- Cl₄GaHg in P-1, +1.2% uniaxial strain along [100]: GW (G0W0@r2SCAN) calculated minimum vertical band gap 5.375 eV
- ordered Sn₀.₅Ge₀.₅O₂ in Cm: PBEsol+U calculated minimum vertical band gap 0.938 eV
- scheelite-type O₄VY, at 3 GPa: HSE06 hybrid DFT calculated minimum vertical band gap 4.503 eV [expt.: O4VY (zircon, I41/amd) at ambient pressure: band gap 3.8 eV (single crystal, optical absorption and reflectance)]
- O₇PbSi₂Zr in C2: evGW0@PBEsol calculated minimum vertical band gap 5.479 eV
- C3Cl3N3 in C2/c: r2SCAN+D3(BJ) calculated minimum vertical band gap 4.288 eV
- C₆H₄ClN₃ in P-1, at 1.5 GPa: PBEsol+D3(BJ) calculated minimum vertical band gap 2.723 eV
- C₈H₁₈N₄O₆ in P2₁/c, at 0.5 GPa: DD-PBE0 calculated minimum vertical band gap 7.380 eV
- Ga5Al3TeSe7 in P3m1, -0.75% biaxial strain in the (0001) plane: HSE06+D3 calculated minimum vertical band gap 1.393 eV, E_strain 1.142 meV atom⁻¹, mean biaxial stress (tension positive) -0.877 GPa
- GeLiNaO₆Te in R3, +1% biaxial strain in the (0001) plane: GW (G0W0@r2SCAN) calculated minimum vertical band gap 6.267 eV
- AlGaInS₃ in Cm: HSE06+D3(BJ) calculated minimum vertical band gap 2.397 eV
- Ag₂HfRb₂Se₄ in C222: rMS-RPBEl calculated minimum vertical band gap 2.400 eV
- InGa4Al2Sb7 in R3m, -4.5% biaxial strain in the (0001) plane, other dimensions held: HSE06 hybrid DFT calculated minimum vertical band gap 0.981 eV
- SSe in P1, +3% biaxial strain in the (001) plane: DSH calculated minimum vertical band gap 3.726 eV
- InAl2P3 in C2/m, at 1 GPa: SCAN calculated minimum vertical band gap 0.934 eV
- C6H14N4O4Te2 in P-1: HSE06+D3(BJ) calculated minimum vertical band gap 2.694 eV
- Al₂GeS in I-42d, at 2 GPa: B1WC calculated minimum vertical band gap 2.229 eV, median energy of optical excitations 4.816 eV